Simulation summary

Crystal & Space group & Case & observed & Method & Remark & Result \\
\hline
TiGeSe & P4/nmm & +1% uniaxial strain along [100] & - & PBEsol & - & volume 16.7 Å³/atom \\
Mn2LuGe2 & I4/mmm & - & - & PET-OMat-S (machine-learned potential) & - & formation energy -0.47 eV/atom \\
Sr2MnNbO6 & Fm-3m & - & - & PBEsol & doubtful & formation energy -2.78 eV/atom \\
La6SbPO6 & Cm & - & - & HSE06 & - & volume 21.3 Å³/atom \\
ruthenium disulfide & P4_2/mnm & - & - & LAK & - & density of states within about 0.2 eV of the Fermi level 0.383 states/eV per atom \\
Na2SeS & P6_3mc & (10-10) plane strained biaxially by +1.6%, remaining dimensions unchanged & - & r2SCAN & - & hole mass (harmonic mean over directions) 0.854 m_e; energy relative to the unstrained cell 2.033 meV/atom; mean in-plane stress, positive in tension 0.863 GPa \\
L10 PtCo & - & (001)-plane biaxial strain: +1.5% & unstrained PtCo (P4/mmm): net moment = 1.2 μB/atom & OFR2 & - & magnetic moment 1.15 μB/atom \\
ZnHg2SeTe2 & P3m1 & at 6 GPa & - & vdW-DF & - & volume 30.4 Å³/atom \\
NaCs2SbBr6 & Fm-3m & - & - & BEEF-vdW & - & shear modulus (Hill average) 8.52 GPa; Young's modulus (Hill average) 21.51 GPa; elastic constant C11 29.30 GPa; elastic constant C12 8.02 GPa; elastic constant C44 7.34 GPa \\
Ga7N6Sb & R3m & - & - & PBEsol & - & density of states within about 0.4 eV of the Fermi level 0.086 states/eV per atom \\
MoV2Si2 & P4/mbm & constrained to the Ta2MoSi2 lattice & - & r2SCAN & - & mean distance to the nearest neighbour 2.522 Å; mean distance from the V site to its 6 nearest neighbours 2.621 Å \\
SrRhNiBiSb & P4/nmm & - & - & SG4 & - & calculated band gap 0.00 eV \\
BiIn2LaSe4 & P2/m & - & - & LAK & - & onset of strong absorption (10 per μm) 1.964 eV; reflectance at 589 nm 39.88 %; refractive index at 589 nm 4.308; extinction coefficient at 589 nm 0.699; refractive index at 193 nm 0.758; extinction coefficient at 193 nm 1.771 \\
Ga2SbAs & Imm2 & - & - & LDA & doubtful: it includes the strain energy of another functional's geometry & formation energy -0.11 eV/atom \\
Mg2Sn3ZnO6 & Pm & - & - & r2SCAN+rVV10 & - & lattice constant a 4.899 Å; lattice constant b 3.453 Å; lattice constant c 10.95 Å; density 5.074 g/cm³; mean distance to the nearest neighbour 2.030 Å; β of the conventional cell 90.09 ° \\
BaLi2GeSTeSe2 & Cm & - & - & TASK & - & electron effective mass 0.45 m_e \\
TaPd2Au & R-3m & - & - & PET-MAD-S 1.6 (machine-learned potential) & - & bulk modulus 143 GPa \\
ScRh4In3 & Pmmm & - & - & PET-OMat-S (machine-learned potential) & - & shear modulus (Hill average) 55.63 GPa; Young's modulus (Hill average) 147.9 GPa; Poisson's ratio (Hill average) 0.330; longitudinal speed of sound in a polycrystal 4.712 km/s; transverse speed of sound in a polycrystal 2.375 km/s; elastic Debye temperature 309.2 K \\
GaAgMgTe3 & Cm & - & - & TASK & doubtful & electron effective mass 0.29 m_e \\
Re2HfS3Se2Te & Cm & - & - & rev-vdW-DF2 & - & electron effective mass 1.34 m_e \\
TiWAs & P-62m & - & - & r2SCAN & - & formation energy -0.46 eV/atom \\
ZrSnS2Se2 & - & freestanding sheet & - & PBEsol & - & mean distance to the nearest neighbour 2.608 Å; height between the outermost atoms 3.289 Å; lattice constant a 3.659 Å; lattice constant b 6.498 Å; mean distance from the Zr site to its 6 nearest neighbours 2.643 Å \\
Pb3VHfS10 & P3m1 & - & - & r2SCAN+D3(BJ) & - & volume 22.7 Å³/atom \\
cobalt(III) chloride & R-3 & - & - & QSGW & - & onset of strong absorption (10 per μm) 5.010 eV; reflectance at 589 nm 12.80 %; refractive index at 589 nm 2.115; extinction coefficient at 589 nm 0.000; refractive index at 193 nm 2.825; extinction coefficient at 193 nm 1.384 \\
TiCoScSi2 & C2/m & (100) plane strained biaxially by +3%, remaining dimensions unchanged & - & r2SCAN & - & density of states within about 0.2 eV of the Fermi level 0.601 states/eV per atom; energy relative to the unstrained cell 26.71 meV/atom; mean in-plane stress, positive in tension 9.248 GPa \\
Ti2CdI4 & C2/m & +1.6% biaxial strain in the (001) plane & - & r2SCAN & - & energy relative to the unstrained cell 1.452 meV/atom; mean in-plane stress, positive in tension 0.505 GPa \\
Al3InO6 & C2/m & - & - & r2SCAN & - & mean distance from the Al site to its first shell of neighbours 1.872 Å \\
V3CuO8 & C2/m & - & - & WC & doubtful: the result may have an error that comes from the set-up or the analysis & magnetic moment 0.00 μB/atom \\
Pd2Pt2Fe7Mn3 & P4mm & - & - & PBEsol & not the ground state; doubtful: the cells may be in different spin or electronic states, so their differences needn't come from the stated change & magnetic moment 1.72 μB/atom \\
Ru8Nb & I4/mmm & - & - & LDA & - & calculated band gap 0.00 eV \\
Cd4HgS4Te & Cm & -1.6% biaxial strain in the (001) plane & - & HSE06 & - & lattice constant a 13.90 Å; lattice constant b 4.202 Å; lattice constant c 10.48 Å; density 5.576 g/cm³; mean distance to the nearest neighbour 2.570 Å; shortest distance from S to its first shell of neighbours 2.538 Å \\
scandium niobate & I4_1/amd & - & - & SevenNet-l3i5+D3(BJ) (machine-learned potential) & without LO-TO splitting & highest zone-center phonon 927 cm-1 \\